According to PBE, FeRhC (Pnma) has a largest spin moment on one atom of 1.190 μB.
Experiment gives unstrained ReO3 (cubic, Pm-3m) a density of 7.424 g/cm³ (293 K, X-ray density). At the PBEsol level, cubic rhenium trioxide (+1% biaxial strain in the (110) plane) shows a density of 7.187 g/cm³, a mean distance to the nearest neighbour of 1.890 Å, a shortest distance from O to its first shell of neighbours of 1.886 Å, a longest distance from O to its first shell of neighbours of 1.903 Å and a strain normal to the (110) plane of -0.813 %.
At the PBE level, Hf2SnSrO6 (P4/mmm, #123) shows a calculated smallest direct gap of 2.985 eV.
Measurements on unstrained ZnS (phase not stated) find a band gap of 3.54 eV (300 K, direct). According to PBE, ZnS (P3m1) (-2.4% biaxial strain in the (0001) plane) has a calculated band gap of 2.1 eV.
According to MS2, NiCoGeSi (Pm, #6) (remark: doubtful: it includes the strain energy of another functional's geometry) has an energy of formation of -0.4 eV/atom.
In experiments on CdSe (P63mc) at ambient pressure, the volume is 28.05 Å³/atom (diffraction). At the LDA level, wurtzite cadmium selenide (P6_3mc, #186) (at 2 GPa) shows a volume of 27 Å³/atom.
According to AM05, Zr5SrBa4O15 (Cmmm, #65) has a calculated smallest direct gap of 3.261 eV.
According to vdW-DF-cx, PtWSe2Te2 (Pm) has a volume of 24 Å³/atom.
According to PBE, Ti2RuBiO6 (R3, #146) has a volume of 12 Å³/atom.
As measured, unstrained Pb2Pd (I4/mcm) has a volume of 22.95 Å³/atom (diffraction). According to PET-OMat-S (machine-learned potential), Pb2Pd (I4/mcm, #140) (-1.5% uniaxial strain along [001]) has a volume of 24 Å³/atom.
At the optB88-vdW level, Sn3HfS7Se (Pm, #6) shows a volume of 24 Å³/atom.
According to RPBE, NbSiC2 (P-4m2, #115) has an energy of formation of 0.2 eV/atom.
At the r2SCAN level, LiZr (P4/nmm, #129) shows a density of 3.746 g/cm³, a mean distance to the nearest neighbour of 2.994 Å, a lattice constant a of 3.137 Å, a lattice constant c of 8.843 Å and a mean distance from the Li site to its 14 nearest neighbours of 3.292 Å.
At the PBE+U level, InFeTlO3 (Pnma, #62) shows a net moment of 0.0 μB/atom.
At the SevenNet-l3i5+D3(BJ) (machine-learned potential) level, Al3ScO6 (R3, #146) shows an energy of formation of -3.2 eV/atom.
At the rev-vdW-DF2 level, ZnSiN2 (P-6m2) shows a volume of 12 Å³/atom.
Measurements on unstrained PdCo (Fm-3m) find a saturation moment per atom of 1.16 μB (extrapolated to 0 K and infinite field, magnetic induction). At the LDA level, PdCo (P-6m2, #187) (+2.4% uniaxial strain along [11-20], other dimensions held) shows a net moment of 1.1 μB/atom.
At the PBE level, AlGa4In3As8 (Pm, #6) (+1% biaxial strain in the (001) plane) shows an energy relative to the unstrained cell of 1.679 meV/atom and a mean in-plane stress, positive in tension of 1.109 GPa.
According to PBEsol, VPdPtSi (Pmc2_1, #26) has a density of 11.22 g/cm³, a mean distance to the nearest neighbour of 2.525 Å, a lattice constant a of 4.409 Å, a lattice constant b of 5.390 Å, a lattice constant c of 4.738 Å and a mean distance from the V site to its 8 nearest neighbours of 2.643 Å.
Experiment gives Nb2O5 (orthorhombic, Pbam) a band gap of 3.5 eV. According to TPSS, Nb2O5 (Pbam) has a calculated smallest direct gap of 2.707 eV.
According to revPBE, Al2CuNi2Ir (P-4m2, #115) has an energy of formation of -0.1 eV/atom.
At the PBEsol level, Ga2NAs (P3m1) shows a density of states within about 0.2 eV of the Fermi level of 0.143 states/eV per atom.
At the PBE+rVV10L level, AlZnFeCr (P4mm, #99) shows an energy of formation of 0.0 eV/atom.
According to HSE06, Cd2HgSTe2 (Imm2) (+1.6% uniaxial strain along [001], other dimensions held) has a calculated smallest direct gap of 0.591 eV.